Calculated properties

| Compound | Symmetry | Case | experimental value | Method | Calculated band gap [eV] |
|---|---|---|---|---|---|
| V2La2O9 | C2/m, #12 | with the lattice vectors of La2Ta2O9 | - | DFT (PBE) | 0.00 |
| SrMg2P2 | P-3m1 | - | - | HSE06@PBE | 2.19 |
| zinc-blende aluminum antimonide | - | - | band gap 1.6 eV (sphalerite, 298 K) | GW (G0W0 from PBE) | 1.70 |
| NiCo3Si8 | Pm-3m, #221 | +0.8% strain applied along the [001] axis | - | DFT (PBE) | 0.00 |
| rutile MgF2 | P42/mnm | +1% biaxial strain in the (001) plane | unstrained MgF2 (P42/mnm): band gap 12.4 eV (reflectance) | GW (G0W0 from PBE) | 11.30 |
| ZrSnS4 | - | sheet, +0.75% uniaxial strain in its plane, at right angles to a shortest lattice vector | - | HSE06@PBE | 1.10 |
| Mo3WS4Se4 | Cm, #8 | +4.5% strain along [001], no Poisson relaxation | - | PBE+D3(BJ) | 0.64 |
| Al2InP2As | Imm2, #44 | - | - | DFT (PBE) | 1.39 |
| SrPbZrTiO6 | P4mm | - | - | HSE06 hybrid DFT | 3.34 |
| CuZnS2 | P3m1 | +3% biaxial strain in the (0001) plane | - | DFT (PBE) | 0.00 |
| PbGeC2 | P-4m2, #115 | - | - | GW (G0W0 from PBE) | 0.94 |
| ZnCdS2 | P3m1, #156 | +1.5% strain along [1-100], no Poisson relaxation | - | DFT (PBE) | 1.26 |
| Al3YO6 | R3, #146 | - | - | GW (G0W0 from PBE) | 7.49 |
| GeSb2Se2Te2 | - | 2D slab, +2.4% equibiaxial in-plane strain | - | HSEsol | 0.55 |
| Al3GaAsSb3 | Cm, #8 | biaxial ε∥ = -2%, (100) plane | - | HSE06@PBE | 1.21 |
| InAl2As3 | P3m1 | - | - | HSE06 hybrid DFT | 1.58 |
| Cd4Se3Te | Cm, #8 | shear strain of +3.38% between the [010] and [100] directions | - | HSE06@PBE | 1.03 |
| 3C-aluminum nitride | - | biaxial ε∥ = -2%, (111) plane | unstrained AlN (zincblende, F-43m): band gap 5.4 eV (298 K) | HSE06 hybrid DFT | 4.52 |
| CaRbClI2 | P4/mmm, #123 | at 4 gigapascals | - | HSE06 hybrid DFT | 4.89 |
| HfZrO4 (HZO) | Pc, #7 | - | - | LDA+U | 3.75 |
| BiGe2SbS5 | - | 2D slab | - | BLYP | 0.79 |
| Zn2CdMgS4 | P3m1, #156 | -2% strain applied along the [0001] axis | - | GLLB-SC | 3.03 |
| AuBr | P42/ncm | +2.4% biaxial strain in the (001) plane | - | HSE06 hybrid DFT | 2.35 |
| Sn5Ge3O8 | P4mm, #99 | P4mm-type order, 17% pairs of dissimilar atoms | - | HSE06@PBE | 1.03 |
| RuCo2NiSi8 | P4/mmm | - | - | RPBE | 0.00 |
| Mo4SeS | P-3m1, #164 | - | - | rev-vdW-DF2 | 0.00 |
| Cu6WTa | P-6m2, #187 | - | - | revPBE | 0.00 |
| Hg3K2Si2S8 | C2, #5 | with the lattice vectors of K2Hg3Ge2S8 | - | PBE0@PBE | 3.29 |
| HfNiO3 | R-3, #148 | - | - | DFT (PBEsol) | 1.10 |
| Ni2KSe2 | I4/mmm, #139 | - | band gap 0 eV (a metal, no gap) | DFT-LDA | 0.00 |
| NbTa3O10 | Pm, #6 | - | - | PBE0@PBE | 5.46 |
| AlBN2 | P-62m | - | - | HSE06 hybrid DFT | 3.76 |